Q: What does PBE+D3(BJ) give for hexagonal TaMoS2Se2 in P-6m2, #187 (remark: doubtful)?
A: The N(E) within ~0.4 eV of EF is 0.397 states/eV per atom.

Task: estimate the LDA result for orthorhombic Sc3AlIn2N6 in Pmm2, #25 (remark: doubtful: it includes the strain energy of another functional's geometry).
Answer: ΔEf -1.3 eV per atom

Task: estimate the r2SCAN result for the (110) surface of Fe in Fm-3m (12.0 Å film) (remark: doubtful).
Answer: N(E) within ~0.2 eV of EF 1.712 states/eV per atom

Q: What does rev-vdW-DF2 give for a 2D sheet of rhombohedral FePTe3 in R-3, #148 (layer number N = 1)?
A: The cleavage energy Ecl is 0.5 J m⁻².

Task: estimate the r²SCAN+rVV10 result for monoclinic ScCu3In2O6(0 1 0) in C2/m, #12 (4.9-Å-thick slab).
Answer: ionization potential 4.6 eV

Task: estimate the optB88-vdW result for monoclinic Hf4Zr2TiIrSi8 in Pm, #6 (remark: doubtful: it includes the strain energy of another functional's geometry).
Answer: ΔEf -0.6 eV per atom

Task: estimate the PBEsol result for tetragonal LaMnAs(1 0 0) in P4/nmm, #129 (10.0-Å-thick slab).
Answer: mean nearest-neighbor separation 2.531 Å, slab thickness d between the centres of the outermost atoms 8.427 Å and min. internuclear distance 2.333 Å

Task: estimate the revPBE result for a (010) slab of BaScGeSi (about 8 Å thick, orientation given in the ordered crystal's axes, with aluminum in place of the outermost germanium).
Answer: work function 2.4 eV

Task: estimate the r2SCAN result for rhombohedral Cs4PBr(11-20) in R-3m, #166 (6.2-Å-thick slab) (remark: doubtful: it includes the strain energy of another functional's geometry).
Answer: surface energy 0.1 J m⁻²

Q: What does HSEsol give for the (11-20) surface of PbSnSeTe in R3m (4.4 Å film)?
A: The computed band gap is 1.6 eV.

Q: What does PBE+D3(BJ) give for hexagonal Ti3MoW2Se12 in P-62m, #189?
A: The mean atomic volume is 20 Å3/atom.

Task: estimate the HSE06@PBE result for a sheet of Bi3SbTe6 in Pm (2 layers).
Answer: computed band gap 0.8 eV

Task: estimate the HSE06@PBE result for a sheet of alpha-GeSe in Pnma (3 layers).
Answer: computed band gap 1.4 eV
Experimentally, GeSe (Pnma) has a band gap of 1.26 eV (nanostructure, 4 layers, diffuse reflectance).

Task: estimate the PBEsol result for In replacing Cd in tetragonal ZnCdGe2P4 in I-4, #82 (1/4 substitution).
Answer: cell length a 5.591 Å, c 10.84 Å, average distance from the impurity site to the 4 nearest atoms 2.540 Å and relative change in volume per atom 1.091 %

Q: What does HSE06@PBE give for rhombohedral GaAlP2(11-20) in R3m, #160 (5.8-Å-thick slab)?
A: The EA is 4.9 eV.

Task: estimate the MACE-MPA-0 (machine-learned potential) result for Si replacing P in orthorhombic Al4PSb3 in Pmm2, #25 (+2% (001) epitaxial strain, dopant fraction 1/4).
Answer: substitutional energy 1.4 eV

Q: What does r2SCAN give for a neutral Sr vacancy in SrAl2Si2 in P-3m1 (30-atom cell, from the pure elements)?
A: The formation energy E_f is 3.7 eV.

Q: What does PBE give for orthorhombic MnFeCo2(0 1 0) in Imm2, #44 (8.0-Å-thick slab)?
A: The computed band gap is 0.0 eV.

Task: estimate the AM05 result for trigonal MnFeTe2(10-10) in P-3m1, #164 (10.6-Å-thick slab) (remark: doubtful: it includes the strain energy of another functional's geometry).
Answer: surface energy 0.7 J m⁻²

Task: estimate the r2SCAN result for orthorhombic In2BSb3(1 0 0) in Imm2, #44 (4.2-Å-thick slab).
Answer: ionization potential 4.9 eV

Task: estimate the PET-MAD-S 1.6 (machine-learned potential) result for a neutral Al monovacancy (site 3 of 5) in trigonal WMoAl10 in P312, #149 (36-atom cell, μi = μi(pure element)).
Answer: formation energy E_f 1.7 eV

Task: estimate the PBE+D3(BJ) result for monoclinic GeSiO4 in P21/c, #14 (remark: doubtful: it includes the strain energy of another functional's geometry).
Answer: ΔEf -2.2 eV per atom

Task: estimate the PBEsol result for tetragonal Ag2Sb2TeSe3 in I4/mmm, #139.
Answer: mean atomic volume 24 Å3/atom

Q: What does PBE give for Cu2GaAlS4 in I-4?
A: The cell length a is 5.349 Å and the c is 10.58 Å.

Q: What does r²SCAN+rVV10 give for NbSi3C4 in R3m (remark: doubtful: it includes the strain energy of another functional's geometry)?
A: The ΔEf is -0.1 eV per atom.

Q: What does PBE give for beta-tungsten diphosphide(0 1 0) (22.4-Å-thick slab)?
A: The mean nearest-neighbor separation is 2.288 Å, the slab thickness d between the centres of the outermost atoms is 21.45 Å and the min. internuclear distance is 2.160 Å.

Task: estimate the LDA result for As replacing Se (site 7 of 7) in trigonal Mo4SSe7 in P3m1, #156 (1/21 substitution) (remark: doubtful: it includes the strain energy of another functional's geometry).
Answer: substitutional energy 1.5 eV

Q: What does PBEsol give for trigonal CrFe2(10-10) in P-3m1, #164 (6.9-Å-thick slab)?
A: The N(E) within ~0.2 eV of EF is 1.290 states/eV per atom, the spin polarization near EF is 0.64 % and the largest single-site spin moment (m_max) is 2.263 μ_B.

Task: estimate the LDA result for P replacing Se in a sheet of hafnium diselenide (HfSe2) (3.12% P-doped).
Answer: N(E) within ~0.4 eV of EF 0.196 states/eV per atom

Q: What does PBE+D3(BJ) give for monoclinic Mo2SSe3 in C2/m, #12?
A: The cell length a is 25.77 Å, the lattice parameter b is 3.243 Å, the c is 5.613 Å, the ρ_calc is 6.675 g/cm^3, the mean nearest-neighbor separation is 2.463 Å and the β angle of the conventional unit cell is 102.1 degrees.

Q: What does PBE0@PBE give for the (010) surface of HfZrO4 in Pmmn (7.1 Å film)?
A: The EA is 1.1 eV.

Q: What does r2SCAN give for trigonal In2AsSb(11-20) in P3m1, #156 (6.7-Å-thick slab)?
A: The mean nearest-neighbor separation is 2.681 Å, the slab thickness d between the centres of the outermost atoms is 5.180 Å and the min. internuclear distance is 2.606 Å.